Simulation summary

1. Cu2HgSiS4 in Pmn21: MS-PBEl theoretical largest E_g near the Fermi energy 0.680 eV, theoretical ε(lowest unoccupied) − ε(highest occupied) 0.680 eV
2. GdAlO3 (gadolinium aluminum oxide) in Imma: HISS theoretical largest E_g near the Fermi energy 6.431 eV, theoretical ε(lowest unoccupied) − ε(highest occupied) 6.431 eV, maximum site-projected spin moment 6.929 Bohr magnetons [measured: GdAlO3 (Pnma): optical gap 7.08 eV (host exciton energy), ordered moment 6.1 μB (for Gd, below 0.83 of the Néel temperature, neutron diffraction)]